According to HSE03, chalcopyrite silver gallium ditelluride has a calculated widest band gap in the vicinity of the Fermi level of 1.031 eV and a calculated gap between the highest occupied and lowest unoccupied levels of 1.031 eV. As measured, it has a band gap of 1.32 eV (chalcopyrite, 300 K).
According to HSE12s, a Se-for-S substitution (site 1 of 3) in orthorhombic Cu2CdSiS4 (space group Pmn21) (site fraction 1/16) has a calculated widest band gap in the vicinity of the Fermi level of 2.487 eV and a calculated gap between the highest occupied and lowest unoccupied levels of 2.487 eV. Experiment gives undoped Cu2CdSiS4 (orthorhombic, Pmn21) a band gap of 2.45 eV.
According to HSE06, monoclinic Pb4Sn3S6Se (space group Cm) has a calculated widest band gap in the vicinity of the Fermi level of 0.511 eV and a calculated gap between the highest occupied and lowest unoccupied levels of 0.511 eV.
According to DD-RSH-CAM, monoclinic La2Zr2GeO9 (space group C2/m) has a calculated widest band gap in the vicinity of the Fermi level of 6.957 eV and a calculated gap between the highest occupied and lowest unoccupied levels of 6.957 eV.
At the LC-ωPBE level, a neutral vacancy on the Cl sublattice in tetragonal Cs2MoCl4I2 (space group I4/mmm) (36-atom supercell) (remark: doubtful: the k-mesh, or the interpolation on it, may be too coarse) shows a calculated widest band gap in the vicinity of the Fermi level of 2.460 eV and a calculated gap between the highest occupied and lowest unoccupied levels of 2.460 eV.
At the HSE06 level, an Au-for-In substitution in hexagonal yttrium indate (space group P63cm) (site fraction 1/6) shows a calculated widest band gap in the vicinity of the Fermi level of 2.328 eV and a calculated gap between the highest occupied and lowest unoccupied levels of 2.328 eV. Measurements on undoped YInO3 (P63cm) find a band gap of 3.8 eV (powder, diffuse reflectance edge).
At the B3PW91 level, rhombohedral LiScPb2O6 (space group R3) shows a calculated widest band gap in the vicinity of the Fermi level of 2.556 eV and a calculated gap between the highest occupied and lowest unoccupied levels of 2.556 eV.
At the HSE06 level, Mn substituting for Ca in Ca2SnO4 (space group Pbam) (1 in 8) shows a calculated widest band gap in the vicinity of the Fermi level of 3.354 eV, a calculated gap between the highest occupied and lowest unoccupied levels of 3.354 eV, a total spin moment m_s of the cell of 5 Bohr magnetons and a maximum atom-resolved spin moment of 4.494 Bohr magnetons. Experimentally, undoped Ca2SnO4 (Pbam) has a band gap of 5.05 eV.
According to HSE06, triclinic Ag3Cu3P2S8 (space group P1) has a calculated widest band gap in the vicinity of the Fermi level of 2.393 eV and a calculated gap between the highest occupied and lowest unoccupied levels of 2.393 eV. Measurements on Ag1.5Cu1.5PS4 (alloy, Pmn21) find a band gap of 2.37 eV (diffuse reflectance).
At the HSE06 level, Cu substituting for Hg in Cd2HgS3 (space group P1) (1 in 6) shows a calculated widest band gap in the vicinity of the Fermi level of 0.696 eV, a calculated gap between the highest occupied and lowest unoccupied levels of 0.655 eV, a total spin moment m_s of the cell of 1 Bohr magnetons and a maximum atom-resolved spin moment of 0.548 Bohr magnetons.
At the PBEsol level, a S-for-O substitution (2-fold site) in orthorhombic MgVO3 (space group Cmcm) (site fraction 1/24) (remark: doubtful) shows a calculated widest band gap in the vicinity of the Fermi level of 1.622 eV.
At the DD-PBE0 level, monoclinic dicadmium stannate (space group C2/m) shows a calculated widest band gap in the vicinity of the Fermi level of 2.278 eV and a calculated gap between the highest occupied and lowest unoccupied levels of 2.278 eV.
According to HISS, open-framework Si (Si24) (space group Cmcm) has a calculated widest band gap in the vicinity of the Fermi level of 1.277 eV and a calculated gap between the highest occupied and lowest unoccupied levels of 1.277 eV. In the lab, it shows a band gap of 1.3 eV (Si24, orthorhombic, direct, approximate value).
According to HSE06, tetragonal Zr2Pt2GaBi (space group I-42d) has a calculated widest band gap in the vicinity of the Fermi level of 1.285 eV and a calculated gap between the highest occupied and lowest unoccupied levels of 1.285 eV.
According to PBEsol, monoclinic CdZnSeTe (space group Pm) has a calculated widest band gap in the vicinity of the Fermi level of 0.621 eV and a calculated gap between the highest occupied and lowest unoccupied levels of 0.621 eV.
At the DD-RSH-CAM level, a Sr-for-Ca substitution in rhombohedral CaNi2P2O8 (space group R-3) (site fraction 1/4) shows a calculated widest band gap in the vicinity of the Fermi level of 8.207 eV, a calculated gap between the highest occupied and lowest unoccupied levels of 8.207 eV, a total spin moment m_s of the cell of 0.000 Bohr magnetons and a maximum atom-resolved spin moment of 1.857 Bohr magnetons.
According to HSE06, a Sb-for-Te substitution in rhombohedral Na3TeF (space group R-3m) (site fraction 1/7) has a calculated widest band gap in the vicinity of the Fermi level of 1.886 eV, a calculated gap between the highest occupied and lowest unoccupied levels of 0.792 eV, a total spin moment m_s of the cell of 1 Bohr magnetons and a maximum atom-resolved spin moment of 0.434 Bohr magnetons.
According to HSE06+D3(BJ), monoclinic SnPtS3Se (space group Cm) has a calculated widest band gap in the vicinity of the Fermi level of 1.821 eV and a calculated gap between the highest occupied and lowest unoccupied levels of 1.821 eV.
According to HISS, triclinic CaHBr2 (space group P-1) has a calculated widest band gap in the vicinity of the Fermi level of 7.034 eV and a calculated gap between the highest occupied and lowest unoccupied levels of 7.034 eV.
At the PBE0@PBE level, a neutral N interstitial in SrMg2N2 (space group P4mm) (30-atom cell) shows a calculated widest band gap in the vicinity of the Fermi level of 1.951 eV, a calculated gap between the highest occupied and lowest unoccupied levels of 1.951 eV, a total spin moment m_s of the cell of 1 Bohr magnetons and a maximum atom-resolved spin moment of 0.146 Bohr magnetons.
According to HSE06, a Cl-for-Te substitution (next to 3 As) in trigonal Ge2As2Te5 (space group P-3m1) (20% Cl-doped) (remark: doubtful: the k-mesh, or the interpolation on it, may be too coarse) has a calculated widest band gap in the vicinity of the Fermi level of 0.508 eV.
According to B1WC, a neutral F interstitial in cubic potassium hexahydridosilicate (space group Fm-3m) (36-atom supercell) (remark: doubtful: the run may have ended in a false, metastable or unconverged electronic or spin state) has a calculated widest band gap in the vicinity of the Fermi level of 1.851 eV, a calculated gap between the highest occupied and lowest unoccupied levels of 0.741 eV, a total spin moment m_s of the cell of 0.931 Bohr magnetons and a maximum atom-resolved spin moment of 0.114 Bohr magnetons.
According to SCAN, a neutral vacancy on the Ga sublattice (site 2 of 3) in triclinic Ga3Al3PAs5 (space group P1) (24-atom supercell) (remark: doubtful: the moment doesn't fit the electron count, so bands are partly filled on this k-mesh) has a calculated widest band gap in the vicinity of the Fermi level of 1.012 eV and a calculated gap between the highest occupied and lowest unoccupied levels of 0.000 eV.
At the HSE06 level, neutral In on the Ga site (site 1 of 3) in rhombohedral InGa3Al3As7 (space group R3m) (42-atom supercell) shows a calculated widest band gap in the vicinity of the Fermi level of 1.175 eV and a calculated gap between the highest occupied and lowest unoccupied levels of 1.175 eV.
At the HISS level, cubic Cs2LiCoC6N6 (space group Fm-3m) shows a calculated widest band gap in the vicinity of the Fermi level of 7.718 eV and a calculated gap between the highest occupied and lowest unoccupied levels of 7.718 eV.
At the r2SCANh level, wurtzite-derived Mg2PN3 shows a calculated widest band gap in the vicinity of the Fermi level of 5.100 eV and a calculated gap between the highest occupied and lowest unoccupied levels of 5.100 eV. When it is measured, the band gap is 5.3 eV (powder, N K-edge X-ray emission and absorption spectroscopy).
At the PBE0 level, a Zr-for-Ti substitution in triclinic Tl3TiOF5 (space group P1) (site fraction 1/4) shows a calculated widest band gap in the vicinity of the Fermi level of 5.211 eV and a calculated gap between the highest occupied and lowest unoccupied levels of 5.211 eV.
At the HSE06 level, a neutral Ti vacancy in a sheet of ZrTi3Se8 (36-atom cell) (remark: doubtful: a hybrid seldom loses a moment, so this one has probably kept a false state from its start) shows a calculated widest band gap in the vicinity of the Fermi level of 0.447 eV, a total spin moment m_s of the cell of 0.000 Bohr magnetons and a maximum atom-resolved spin moment of 0.000 Bohr magnetons.
According to HSE06, a neutral vacancy on the vanadium sublattice (5-fold site) in triclinic TaNbV2O10 (space group P1) (28-atom supercell) (remark: doubtful) has a calculated widest band gap in the vicinity of the Fermi level of 2.562 eV, a calculated gap between the highest occupied and lowest unoccupied levels of 2.562 eV, a total spin moment m_s of the cell of 1 Bohr magnetons and a maximum atom-resolved spin moment of 0.835 Bohr magnetons.
At the HSE06 level, monoclinic YScInN3 (space group C2) shows a calculated widest band gap in the vicinity of the Fermi level of 2.612 eV and a calculated gap between the highest occupied and lowest unoccupied levels of 2.612 eV.
According to DD-r2SCANH, a neutral vacancy on the O sublattice (site 2 of 4) in triclinic iron(III) arsenate (space group P-1) (36-atom supercell) has a calculated widest band gap in the vicinity of the Fermi level of 3.394 eV, a calculated gap between the highest occupied and lowest unoccupied levels of 3.394 eV, a total spin moment m_s of the cell of 0.000 Bohr magnetons and a maximum atom-resolved spin moment of 4.133 Bohr magnetons.
At the HSE06 level, an In-for-Ge substitution in monoclinic Zn2Ge2PAs3 (space group C2) (site fraction 1/8) shows a calculated widest band gap in the vicinity of the Fermi level of 1.103 eV and a calculated gap between the highest occupied and lowest unoccupied levels of 0.000 eV.